Within PBEsol, tetragonal AlMg2Y3 (No. 123) is found to have a volume of 25 Å³ per atom. Within HSE06, TaNbSi3C5 (P3m1) (at 3 GPa) is found to have a volume of 12 Å³ per atom. rhombohedral GeSi (No. 166) ((0001) plane strained biaxially by +0.75%) was studied in WC, where its volume equals 22 Å³ per atom. AgNi2AlO4 (I-42m) (+1.2% biaxial strain in the (110) plane) was studied in SevenNet-l3i5 (machine-learned potential), where its volume equals 13 Å³ per atom. Within HSE06, rhombohedral Ge5Si3 (No. 160) (uniaxial strain ∥ [11-20]: +2.4%) is found to have a volume of 22 Å³ per atom. tetragonal HgRb2Se4Si (No. 121) was studied in HISS, where its volume equals 30 Å³ per atom. hexagonal Ag2Au3Sr (No. 191) was studied in AM05, where its volume equals 21 Å³ per atom. φ-AgIn2 (I4/mcm) was studied in LDA, where its volume equals 21 Å³ per atom. Measurements on AgIn2 (I4/mcm) find a volume of 22.17 Å³/atom (diffraction). Al4NAs2Sb (I-42m) (at 0.5 GPa) was studied in PBEsol, where its volume equals 20 Å³ per atom. hexagonal Al5C3N (No. 186) (uniaxial strain ∥ [11-20]: -1%) was studied in PET-OMAD-S (machine-learned potential), where its volume equals 11 Å³ per atom. As measured, unstrained Al5C3N (P63mc) has a volume of 11.22 Å³/atom (diffraction). Within PET-OMat-S (machine-learned potential), monoclinic Cd4S3Se (No. 8) is found to have a volume of 27 Å³ per atom. Within PBEsol, trigonal Ge3Pb4Si (No. 156) is found to have a volume of 31 Å³ per atom. Within PET-OMAD-S (machine-learned potential), monoclinic As3In5P2 (No. 8) (external pressure of 6 GPa) is found to have a volume of 25 Å³ per atom. hexagonal As3Ni4Zn (No. 187) was studied in r2SCAN, where its volume equals 14 Å³ per atom. orthorhombic NaS3Sb (No. 36) was studied in r²SCAN+D3(BJ) (remark: doubtful: it relaxed to a cell whose proportions differ from the given one's by over 8%), where its volume equals 24 Å³ per atom. LaLuCu2O2Se2 (P4mm) (-2% biaxial strain in the (100) plane) was studied in r2SCAN, where its volume equals 16 Å³ per atom. tetragonal Mo3Ru (No. 123) was studied in LDA, where its volume equals 15 Å³ per atom. CaGa2O4 (Cmcm) was studied in r²SCAN+D3(BJ)-ATM, where its volume equals 10 Å³ per atom. In the lab, CaGa2O4 (P21/c) shows a volume of 13.29 Å³/atom (diffraction). Within r2SCAN, orthorhombic Cd3O4Zn (No. 47) is found to have a volume of 12 Å³ per atom. Within rev-vdW-DF2+U, rhombohedral MgS4SeZn4 (No. 160) is found to have a volume of 21 Å³ per atom. Within r2SCAN, tetragonal Ba2Co2F2OSe2 (No. 139) is found to have a volume of 19 Å³ per atom. Sn3SiGe (R3m) was studied in PET-OMAD-S (machine-learned potential), where its volume equals 29 Å³ per atom. cubic CrV (No. 221) was studied in LDA, where its volume equals 12 Å³ per atom. Within PBEsol, CsRbInGaO4 (I-4) (at 3 GPa) is found to have a volume of 17 Å³ per atom.